{"formula": "In₃P₂As", "sg": "C2/m, no. 12", "xc": "hybrid DFT (HSE06)", "theoretical band gap E_g [eV]": 1.00}
{"formula": "BaCaAuSb", "sg": "F-43m", "xc": "DFT (PBEsol)", "electron effective mass [m_0]": 0.13}
{"formula": "Cu₂TiZrSi₄", "sg": "P4mm, no. 99", "xc": "vdW-DF3-opt2", "electronic DOS in a window of about ±0.2 eV centered on the Fermi energy [states/eV per atom]": 0.462}
{"formula": "GeAs₂Te₄", "sg": "R-3m, no. 166", "case": "+2.4% biaxial strain in the (0001) plane, other dimensions held", "xc": "DFT (LDA)", "remark": "without LO-TO splitting", "highest phonon wavenumber at q = 0 (without LO–TO splitting) [1/cm]": 188}
{"formula": "Ag₈B₃C", "sg": "Pm-3m, no. 221", "xc": "DFT (PBEsol)", "ΔE_f [eV per atom]": 0.92}
{"formula": "La5Ta2O12", "sg": "C2/m", "xc": "SevenNet-l3i5 (machine-learned potential)", "Hill shear modulus [GPa]": 48.81, "Young's modulus (Voigt–Reuss–Hill average) [GPa]": 130.7, "ν_VRH": 0.339, "aggregate compressional wave velocity V_P [km s⁻¹]": 5.387, "aggregate shear-wave velocity V_S [km s⁻¹]": 2.659, "θ_D from elastic constants [K]": 354.1}
{"formula": "BiAs₂PS₆", "sg": "Pm, no. 6", "xc": "r2SCAN+D3(BJ)", "atomic volume [Å3/atom]": 22.5}
{"formula": "BiSrBS₄", "sg": "C2/m, no. 12", "case": "-2.4% biaxial strain in the (100) plane", "xc": "hybrid DFT (HSE06)", "theoretical smallest valence-to-conduction band gap at the same k-point [eV]": 2.545}
{"formula": "ZnCaLi₂Rb₂Se₄", "sg": "C222, no. 21", "case": "+3.38% shear strain between [010] and [001]", "xc": "DFT (r2SCAN)", "min. optical phonon freq. at Γ (imag. as negative) [1/cm]": 44.70, "one-third of the trace of the high-frequency dielectric tensor": 4.021, "n_∞ (orientational average)": 2.005}
{"formula": "Pt₂Sc", "sg": "I4/mmm, no. 139", "xc": "r2SCAN+D3(BJ)+SOC", "atomic volume [Å3/atom]": 16.6}
{"formula": "CuAsSe", "sg": "P-3m1, no. 164", "xc": "hybrid DFT (HSE06)", "atomic volume [Å3/atom]": 21.7, "experiment": "CuAsSe (Pbcn): volume 21.29 Å³/atom (diffraction)"}
{"formula": "Fr₂AsCl₅", "sg": "I4mm, no. 107", "xc": "TASK", "theoretical band gap E_g [eV]": 4.20}